Simulation summary

TaTe3 in P21/m, sheet, 2 layers; r²SCAN+D3(BJ); cleavage energy: 0.47 J/m²
Ta3Nb3Pt2 in No. 155; r2SCAN; density of states within about 0.4 eV of the Fermi level: 0.968 states/eV per atom
Sc6Ga2O in Fm-3m, neutral Sc-on-Ga antisite, 36-atom cell; PBEsol; density of states within about 0.4 eV of the Fermi level: 0.941 states/eV per atom
La5ZnPb3 in P63/mcm; HISS; density of states within about 0.4 eV of the Fermi level: 0.816 states/eV per atom
BaScAs (101) in No. 129, 11.9 Å film; PET-MAD-S 1.6 (machine-learned potential); surface energy: 0.85 J/m²
Mg3Zr4 in No. 176; r2SCAN; calculated band gap: 0.00 eV
BaCaZn2Ga2 in P-3m1, neutral Zn vacancy, 24-atom cell; r²SCAN-L; density of states within about 0.4 eV of the Fermi level: 0.541 states/eV per atom
Sr2BiF2 (101) in No. 139, 15.5 Å film; HSEsol; density of states within about 0.2 eV of the Fermi level: 0.077 states/eV per atom
HfCrAlC in No. 187, Zn dopant on an Al site (Zn_Al) (next to 6 Al and 6 Cr), 1 in 8; r²SCAN+rVV10; density of states within about 0.4 eV of the Fermi level: 0.386 states/eV per atom; spin polarisation near the Fermi level: 12.05 %; net spin moment of the cell: 14.87 μB; largest spin moment on one atom: 2.005 μB
BaPt (11-20) in No. 194, 5.0 Å film; SCAN+rVV10; surface energy: 0.66 J/m²
Ti3InAl2 (101) in No. 123, 8.4 Å film; r²SCAN+D3(BJ)-ATM; density of states within about 0.2 eV of the Fermi level: 1.007 states/eV per atom
Ba3Sr2Ca in No. 65; PBEsol (remark: without LO-TO splitting); highest zone-center phonon: 117 cm⁻¹
KCuH2 in No. 12; MACE-MPA-0 (machine-learned potential); volume: 15.6 Å³ per atom
Ca2Pd6Ga (001) in No. 12, 11.7 Å film; HSE06; calculated band gap: 0.00 eV
BaYTe2H in No. 123; HSE06; volume: 31.1 Å³ per atom
Cd2Nb2O7 in C2/m; r2SCAN; volume: 15.5 Å³ per atom; vs measured: Cd2Nb2O7 (Fd-3m): volume = 12.67 Å³/atom (diffraction)